Simulation summary

Within HSE06 hybrid DFT, the neutral Te vacancy (VTe) (site 4 of 8) in rhombohedral ordered Cd₀.₅Zn₀.₅Te (R3m, #160) (48-atom cell, from the pure elements) (remark: doubtful: it includes the strain energy of another functional's geometry) is found to have an energy of formation of 2.46 eV.
monoclinic Y₅Ge₄ (C2/m, #12) was studied in optB88-vdW, where its DOS near EF (about ±0.4 eV) equals 0.607 states/eV per atom.
Neutral antisite Ag on the Zn sublattice (AgZn) (site 3 of 3) in tetragonal Sr₂AgZn₄Ga₃ (P-4m2, #115) (30-atom cell, from the pure elements) was studied in HSE06 hybrid DFT (remark: doubtful: it includes the strain energy of another functional's geometry), where its energy of formation equals 0.21 eV.
Sc5CuSe5S3 (Cm) was studied in r2SCAN meta-GGA, where its E_f equals -1.82 eV/atom.
the monoclinic FeNb₂O₆(001) surface (C2/m, #12) (17.9 Å film) was studied in HSE06 hybrid DFT, where its calculated band gap Eg equals 2.98 eV. Experimentally, bulk FeNb2O6 (columbite, Pbcn) has a band gap of 2.08 eV (Fe2+ to Nb5+ charge transfer).
Within SOGGA, the rhombohedral CuS₂(10-10) surface (R-3m, #166) (8.4 Å film) (remark: doubtful: the cells may differ in a second way, such as a distortion that only some of them made, so their differences needn't come from the stated change) is found to have a DOS near EF (about ±0.2 eV) of 0.358 states/eV per atom.
the monoclinic Zr₂CoGa(010) surface (P2₁/m, #11) (5.6 Å film) was studied in r2SCAN meta-GGA, where its workfunction equals 3.92 eV.
Within BEEF-vdW, Zn2SiO4 (I-42m) is found to have a volume per atom of 13.0 Å³/atom. Measurements on Zn2SiO4 (R-3) find a volume of 12.46 Å³/atom (diffraction).
the tetragonal NpCuPO(100) surface (P4/nmm, #129) (5.6 Å film) was studied in DFT (PBEsol), where its mean nearest-neighbour distance equals 2.214 Å, its geometric slab thickness excluding atomic radii equals 4.079 Å and its minimum interatomic distance equals 2.133 Å.
Within HSE06 hybrid DFT, Ge substituting for Zn in wurtzite ZnSe (P63mc) (1 in 18) is found to have a calculated largest spacing between adjacent energy levels near the Fermi level of 1.442 eV and a calculated energy of the lowest unoccupied state relative to the highest occupied state of 1.442 eV. When undoped ZnSe (wurtzite, P63mc) is measured, the band gap is 2.8 eV (300 K, direct).
the orthorhombic SrCaAg₃(001) surface (Cmcm, #63) (9.3 Å film) was studied in r2SCAN+SOC (remark: doubtful: it includes the strain energy of another functional's geometry), where its surface energy σ equals 0.75 J m⁻².
Within DFT (PBEsol), the monoclinic Y₂PdGa₂(010) surface (C2/m, #12) (4.3 Å film) is found to have a DOS near EF (about ±0.2 eV) of 0.874 states/eV per atom.
Within DFT (PBEsol), a Pd-for-Ag substitution (PdAg) in tetragonal CaAg₂O₄ (I4₁/a, #88) (1 in 8) (remark: doubtful) is found to have a calculated largest spacing between adjacent energy levels near the Fermi level of 0.589 eV.
Within HSE06 hybrid DFT, a neutral O interstitial in BaOsBiO6 (P312) (27-atom cell) is found to have a DOS near EF (about ±0.4 eV) of 0.114 states/eV per atom, a spin polarization around the Fermi energy of 89.18 %, a total magnetic moment per cell of 1 Bohr magnetons and a maximum site-projected spin moment of 0.221 Bohr magnetons.
Within r2SCAN meta-GGA, monoclinic Ti₂Nb₄Ni₉ (Cm, #8) is found to have a density of 8.401 g/cm3, a mean nearest-neighbour distance of 2.508 Å, a lattice parameter a of 8.439 Å, a lattice parameter b of 11.04 Å, a lattice parameter c of 5.963 Å and a lattice parameter β (conventional cell) of 134.9 degrees.
The neutral Cr vacancy (VCr) in rhombohedral Ag₂Cr₃TaS₈ (R-3m, #166) (28-atom cell) was studied in DFT (PBEsol), where its calculated energy of the lowest unoccupied state relative to the highest occupied state equals 0.000 eV.
Within HSE06 hybrid DFT, tetragonal MgIrSn (P4/nmm, #129) is found to have a calculated band gap Eg of 0.00 eV.
The neutral Mg vacancy (VMg) (site 3 of 3) in tetragonal Mg₅RhCu₄ (P4/mmm, #123) (40-atom cell) was studied in r2SCAN meta-GGA, where its average outward relaxation of the first-neighbor shell around the defect equals -0.140 Å and its maximum change in position of a host atom equals 0.410 Å.
Within r2SCAN meta-GGA, a neutral S vacancy (site 4 of 5) in Cd4Hg4S5Te3 (Pm) (32-atom cell, from the pure elements) is found to have an energy of formation of 1.23 eV.
Within DFT (PBEsol), the trigonal SrMg₂F₆(11-20) surface (P-31m, #162) (10.5 Å film) is found to have a mean nearest-neighbour distance of 1.999 Å, a geometric slab thickness excluding atomic radii of 9.577 Å and a minimum interatomic distance of 1.886 Å.
tetragonal Ir₂NiO₆ (P4₂/mnm, #136) was studied in DFT (PBEsol), where its DOS near EF (about ±0.4 eV) equals 0.573 states/eV per atom, its spin polarization around the Fermi energy equals 17.43 %, its Voigt–Reuss–Hill shear modulus equals 89.39 GPa, its modulus of elasticity (Hill average) equals 239.6 GPa, its elastic stiffness constant C11 equals 287.7 GPa and its elastic stiffness constant C12 equals 236.8 GPa.
Within r2SCAN+rVV10, a Zn-for-Co substitution (ZnCo) in delafossite PtCoO₂ (1 in 7) is found to have a ΔE_sub of 0.36 eV.
Within HSE06 hybrid DFT, Sb substituting for N in beta-TaNO (P21/c) (1 in 16) (remark: doubtful: the result may have an error that comes from the set-up or the analysis) is found to have an average bond length at the dopant site (4 nearest neighbors) of 2.547 Å.
Within CAM-B3LYP, a Bi-for-S substitution (BiS) in tetragonal Cs₂NbSBr₅ (I4mm, #107) (1 in 4) (remark: doubtful) is found to have a calculated largest spacing between adjacent energy levels near the Fermi level of 4.027 eV, a calculated energy of the lowest unoccupied state relative to the highest occupied state of 4.027 eV, a total magnetic moment per cell of 1 Bohr magnetons and a maximum site-projected spin moment of 0.763 Bohr magnetons.
Within r2SCAN meta-GGA, the neutral Cr vacancy (VCr) in orthorhombic CrFeIr₂ (Pmm2, #25) (32-atom cell) (remark: doubtful) is found to have an average outward relaxation of the first-neighbor shell around the defect of -0.044 Å and a maximum change in position of a host atom of 0.087 Å.
Within HSE06 hybrid DFT, the (010) surface of LaMoO4 (C2/c) (5.7 Å film) is found to have a total magnetic moment per atom of 0.17 Bohr magnetons per atom.
A B-for-C substitution (BC) in orthorhombic Nb₂C (Pnma, #62) (1 in 8) was studied in rev-vdW-DF2, where its DOS near EF (about ±0.4 eV) equals 0.602 states/eV per atom.
the rhombohedral SrCa₂Zn₂Si₂(11-20) surface (R-3m, #166) (6.3 Å film) was studied in MACE-MPA-0 (machine-learned potential), where its surface energy σ equals 0.80 J m⁻².
The (110) surface of chalcopyrite GaAlAs2 (I-42d) (6.0 Å film) was studied in DFT-LDA, where its ionization potential equals 5.33 eV.
Within r2SCAN meta-GGA, the tetragonal ZrTaIr₂(110) surface (P4/mmm, #123) (10.5 Å film) is found to have a workfunction of 4.15 eV.
Within DFT (PBEsol), a neutral F vacancy (3-fold site) in K3SiF7 (P4/mbm) (44-atom cell, from the pure elements) is found to have an energy of formation of 6.18 eV.
Within PBEsol+D3(BJ), I substituting for Te in Ga2S2Te (I41md) (1 in 6) (remark: doubtful: it includes the strain energy of another functional's geometry) is found to have a ΔE_sub of 0.52 eV.